Computed values

Q: What does DFT (PBEsol) give for Ga2AlNP2 [Imm2]?
A: The average volume per atom is 16.6 Å3/atom.

Task: estimate the HSE06 hybrid DFT result for Nb2Ru [#164].
Answer: average volume per atom 16.1 Å3/atom

Task: estimate the r2SCAN meta-GGA result for Ag5Cu3 [#123] (ε_[110] = +1.5%, uniaxial).
Answer: average volume per atom 15.2 Å3/atom

Task: estimate the DFT (PBEsol) result for Cu4In3AuSn4 [#121].
Answer: average volume per atom 20.4 Å3/atom

Task: estimate the PET-OMAD-S+D3(BJ) (machine-learned potential) result for half-Heusler TiIrSb [#216] (ε_[110] = +1.2%, uniaxial).
Answer: average volume per atom 18.5 Å3/atom

Task: estimate the DFT (PBEsol) result for MgLaY [I4mm].
Answer: average volume per atom 29.6 Å3/atom

Q: What does SG4 give for CaPdNiP2 [I-4m2]?
A: The average volume per atom is 15.1 Å3/atom.

Task: estimate the DFT (PBEsol) result for cadmium sulfide [#152] (remark: doubtful: the cell's symmetry or starting geometry may have kept it from a lower structure).
Answer: average volume per atom 21.9 Å3/atom
Experiment gives CdS (F-43m) a volume of 24.81 Å³/atom (diffraction).

Q: What does DFT-LDA give for InGa3N3As [P3m1]?
A: The average volume per atom is 14.7 Å3/atom.

Q: What does PET-OMAD-S (machine-learned potential) give for BaPtTe [P63/mmc]?
A: The average volume per atom is 28.2 Å3/atom.

Task: estimate the PET-OMat-S (machine-learned potential) result for ordered Ta0.5Nb0.5As [#7].
Answer: average volume per atom 17.7 Å3/atom

Q: What does DFT (PBEsol) give for ordered In0.5Ga0.5 [#11]?
A: The average volume per atom is 21.8 Å3/atom.

Task: estimate the DFT (PBEsol) result for NaMoO2 [#166].
Answer: average volume per atom 10.2 Å3/atom

Task: estimate the DFT (PBEsol) result for LuHf2Ir3Co3In3 [#44] (remark: not the ground state).
Answer: average volume per atom 16.1 Å3/atom

Q: What does r2SCAN meta-GGA give for Ba2Sr2Pd [#123]?
A: The average volume per atom is 48.8 Å3/atom.

Q: What does HSE06 hybrid DFT give for Sc2RuPd [#123]?
A: The average volume per atom is 17.0 Å3/atom.

Q: What does DFT-LDA give for ordered Ge0.25Si0.75 [#115] (ε_[100] = +1.6%, uniaxial)?
A: The average volume per atom is 20.6 Å3/atom.

Task: estimate the DFT (PBEsol) result for Mg2LaYPd2Si4 [#21].
Answer: average volume per atom 18.1 Å3/atom

Q: What does DFT (PBEsol) give for Cu2Sb-type manganese aluminum germanide [#129]?
A: The average volume per atom is 14.4 Å3/atom.
When it is measured, the volume is 15.15 Å³/atom (diffraction).

Q: What does r2SCAN+D3(BJ) give for ilmenite-type zinc metasilicate (under 10 GPa)?
A: The average volume per atom is 8.5 Å3/atom.
As measured, ZnSiO3 (C2/c) at ambient pressure has a volume of 11.05 Å³/atom (diffraction).

Task: estimate the CHGNet 0.3.0 (machine-learned potential) result for ordered Nb0.5Ta0.5 [#65].
Answer: average volume per atom 18.4 Å3/atom

Task: estimate the HSE06 hybrid DFT result for Cd7S4Te3 [#44].
Answer: average volume per atom 29.4 Å3/atom

Task: estimate the DFT (PBEsol) result for NaK3ZrSe4 [#215].
Answer: average volume per atom 49.3 Å3/atom

Task: estimate the DFT (PBEsol) result for In2SnI4 [#12] (under 0.5 GPa).
Answer: average volume per atom 36.4 Å3/atom